Calculations on wurtzite-stannite CZGeS (Pmn21, no. 31) with r²SCAN+rVV10 with independent particles and HSE06's gap yield a polarization anisotropy of the absorption onset of 0.21 eV, a high-frequency dielectric constant ε$_∞$ in the independent-particle approximation of 6.98, a theoretical maximum solar cell efficiency for a film 500 nm thick of 22.6 % and an α(589 nm) of 2.73 per μm. In the lab, Cu2ZnGeS4 (phase not stated) shows an electronic permittivity of 6.3 (Sellmeier extrapolation to infinite wavelength, spectroscopic ellipsometry). With rev-vdW-DF2, we obtain for Zn$_3$SbBr$_3$ (Pm) an atomic volume of 30.5 A^3/atom. With r²SCAN, we obtain for cotunnite-type TiO$_2$ a crystal density of 5.18 g/cm³, a formation energy with respect to competing phases of 266 meV per atom and an atomisation energy per atom of 6.52 eV/atom. When TiO2 (phase not stated) is measured, the cohesive energy is 6.59 eV per atom (atomization enthalpy at 298 K, from measured heats, thermochemical cycle). When TiO2 (rutile, P42/mnm) is measured, the density is 4.25 g/cm³ (synthetic). With r²SCAN, we obtain for a (111)-oriented surface of Mn$_2$CoB$_2$ (manganese cobalt boride) (P4/mbm) a surface energy of 2.99 J m⁻². With r²SCAN+rVV10, we obtain for La$_2$SnS$_5$ (lanthanum tin sulfide) (Pbam) a ΔH$_f$ of -1.82 eV/atom. With r²SCAN, we obtain for barite-type BaSeO$_4$ a calculated Kane energy at the minimum direct band gap of 0.10 eV. Calculations on ZnGa$_2$GeN$_4$ (Pmn2$_1$) with DD-r²SCANH with spin-orbit coupling yield a calculated E$_{gap}$ of 3.64 eV. Measurements on ZnGa2GeN4 (alloy, P63mc) find a band gap of 3.02 eV. With Boltzmann equation in the hybrid HSE06, with Sc's mass set to 300, we obtain for ordered Sc$_{0.5}$Ga$_{0.5}$N (Pmc2$_1$) (temperature: 300, mass of: Sc, mass: 300.0) an average lattice thermal conductivity at room temperature from the Boltzmann transport equation (HSE06, mass of one element changed) of 30.18 W/(m·K), a phonon thermal conductivity κ$_{ph}$ in the best heat-conducting direction at room temperature from HSE06 Boltzmann transport, with the mass of one atomic species altered of 40.40 W/(m·K), a phonon thermal conductivity κ$_{ph}$ in the lowest-κ direction at room temperature, from the Boltzmann equation with the HSE06 hybrid functional and a modified mass for one element of 21.33 W/(m·K), a κ$_L$,max/κ$_L$,min at room temperature (HSE06 phonon BTE, mass of one element altered) of 1.89, an isotopically pure κ$_{lat}$ at room temperature (orientational average, phonon BTE, HSE06, mass substitution on one element) of 30.53 W/(m·K) and a mean relative phonon linewidth at room temperature (BTE, HSE06, one element's mass changed) of 0.60 %. Calculations on the Ni-Ga compound Ni$_2$Ga (P6$_3$/mmc) with r²SCAN yield a crystal density of 9.05 g/cm³, a formation energy with respect to competing phases of 32 meV per atom, an atomisation energy per atom of 4.35 eV/atom and a density of states at the Fermi level of 0.39 per eV per atom. With r²SCAN, we obtain for Ca4Hf4O11 (Pm) a lattice contribution to the thermal conductivity at room temperature, maximized over direction (Boltzmann equation, r2SCAN functional) of 3.72 W/(m·K). Calculations on Ba$_8$ZrNb$_{19}$O$_{36}$ (barium zirconium niobium oxide) (P4/mmm) with r²SCAN yield a color coordinate difference a* − b* of -16. With r²SCAN, we obtain for Y$_4$GeTe$_3$ (R$\bar{3}$m) a crystal density of 5.89 g/cm³, a formation energy with respect to competing phases of 43 meV per atom, an atomisation energy per atom of 4.88 eV/atom and a density of states at the Fermi level of 0.36 per eV per atom.